Simulation summary

trigonal PtS4Se2Sn2 (space group P3m1, No. 156), under 3 GPa; optB88-vdW; atomic volume 22 Å³/atom
trigonal BiCaMg2P (space group P3m1, No. 156), ε_biax = +2.4% in the (11-20) plane; LAK; electron band mass 0.40 m0
In3GaP3As (space group R3m), -2% biaxial strain in the (0001) plane; DFT-PBEsol; atomic volume 24 Å³/atom
rhombohedral BLiS2 (space group R3m, No. 160), in the LiBSe2 lattice; DFT-PBE; softest optical mode frequency at q = 0 (negative if unstable) -125.4 cm⁻¹
B2 BrK; DFT-PBEsol; atomic volume 31 Å³/atom [experimental value: BrK (Fm-3m): volume = 35.69 Å³/atom (diffraction)]
rock-salt CSi (space group Fm-3m, No. 225); r²SCAN+D4; DOS near EF (about ±0.2 eV) 0.099 states/eV per atom
rhombohedral GaLaO3 (space group R-3c, No. 167), initialized in the R3c phase; SevenNet-l3i5 (machine-learned potential); relative energy vs. the R-3c polymorph 0.00 meV atom⁻¹
orthorhombic CdO4Zn3 (space group Amm2, No. 38), ε_biax = +4.5% in the (001) plane; SevenNet-l3i5+D3(BJ) (machine-learned potential); strain energy per atom 9.434 meV atom⁻¹; average in-plane stress (tensile positive) 2.409 GPa